DFT results

Crystal	Space group	System	observed	Functional	Remark	Calculated smallest valence-to-conduction band gap at the same k-point [eV]
thortveitite-type O7Sc2Si2	-	-	-	GW (G₀W₀@PBE)	-	7.369
Au2KLiS2	Amm2, no. 38	-0.8% biaxial strain parallel to (001)	-	GW (G₀W₀@PBE)	-	3.113
Cd2SeTe2Zn	P3m1, no. 156	+0.8% biaxial strain parallel to (10-10)	-	PBE0@PBE	-	1.449
O3SbTl3	R3m, no. 160	-	-	GW (G₀W₀@PBE)	-	2.161
h-BN	-	sheared by +3.6% between the [1-100] and [11-20] axes	BN (hexagonal (h-BN), P63/mmc): smallest direct gap 6.4 eV (film, 300 K, photocurrent spectroscopy)	GFN1-xTB (tight binding)	-	3.352
In2AlP3	P3m1	-	-	PBE0	-	2.507
Mo2S5Se3W2	-	nanosheet, uniaxial ΔL/L0 = +2.4% along the in-plane direction orthogonal to a shortest lattice vector	-	HSE06@PBE	-	1.998
AlAs4GaIn2	P-4m2, no. 115	-	-	hybrid DFT (HSE06)	-	0.666
Ge3Si5	Cmm2	-0.8% uniaxial strain along [010]	-	DFT (LDA)	-	0.341
PbHfSi2O8	Imm2	-	-	HSE06@PBE	-	3.177
HfNCl	R-3m	+1.6% biaxial strain in the (0001) plane	unstrained HfNCl (R-3m): smallest direct gap 4.0 eV (powder, optical spectroscopy)	PBEsol0	-	4.234
1T-PtS2	P-3m1	-	-	DFT (LDA)	-	0.739
Al2GeN4Zn	Pm, no. 6	-	-	DFT-PBE	-	1.570
Ge3N8SiSn2	Pm, no. 6	ε_[100] = +3%, uniaxial	-	HSE06@PBE	-	2.670
AlB3N4	Amm2	at 0.5 GPa	-	GFN1-xTB (tight binding)	doubtful: it relaxed to a cell whose proportions differ from the given one's by over 8%	1.382
alpha-SeSn	Pnma, no. 62	+2.4% biaxial strain in (100), no Poisson relaxation	unstrained SeSn (Pnma): smallest direct gap 1.3 eV	PBE0@PBE	doubtful: the step to a band edge, which was taken from another method's bands, may not hold here	1.950
Al2As3Ga	Cc, no. 9	-	-	DFT-PBE	-	1.488
H2Sr	P42/mnm, no. 136	-	-	WC	-	2.177
trigonal I3Sb	-	at 8 GPa	I3Sb (R-3) at ambient pressure: band gap 2.3 eV	HSE06@PBE	-	2.213
Be2STe3Zn2	Cm, no. 8	-	-	HSE06@PBE	-	2.123
wurtzite BP	-	-	BP (F-43m): smallest direct gap 4.25 eV (film, photo- and electroreflectance)	GW (G₀W₀@LDA)	-	3.626
Be3O3SZn	Pm, no. 6	-	-	HSE06@PBE	-	2.575
cubic SrTiO3	Pm-3m	+3% biaxial strain in the (001) plane, other dimensions held	unstrained SrTiO3 (cubic perovskite, Pm-3m): smallest direct gap 3.75 eV	GW (G₀W₀@PBE)	-	3.471
Hf2S4Se2Zr	P3m1, no. 156	+0.5% biaxial strain parallel to (0001)	-	DFT (LDA)	-	1.118